Within r2SCANh, trigonal KLiSiF6 [P312, No. 149] is found to have a mean atomic volume of 13 A^3/atom.
hexagonal BaCu(CO3)F2 [P63/m, No. 176] was studied in r2SCAN+rVV10, where its mean atomic volume equals 12 A^3/atom. Experiment gives BaCu(CO3)F2 (Pbcm) a volume of 12.48 Å³/atom (diffraction).
rhombohedral Pb2BiSbO6 [R3, No. 146] was studied in r2SCAN+rVV10, where its mean atomic volume equals 15 A^3/atom.
cubic SrPdSi [P213, No. 198] was studied in r2SCAN meta-GGA, where its mean atomic volume equals 23 A^3/atom.
PaAl8 [I4/mmm] was studied in r2SCAN meta-GGA, where its mean atomic volume equals 18 A^3/atom.
Within r2SCAN meta-GGA, hexagonal VCrRh6 [P-6m2, No. 187] is found to have a mean atomic volume of 13 A^3/atom.
monoclinic TiVO4 [P2/c, No. 13] was studied in r2SCAN+U, where its mean atomic volume equals 10 A^3/atom.
Within r2SCAN meta-GGA, TlUO3Cl [P21/m] is found to have a mean atomic volume of 21 A^3/atom.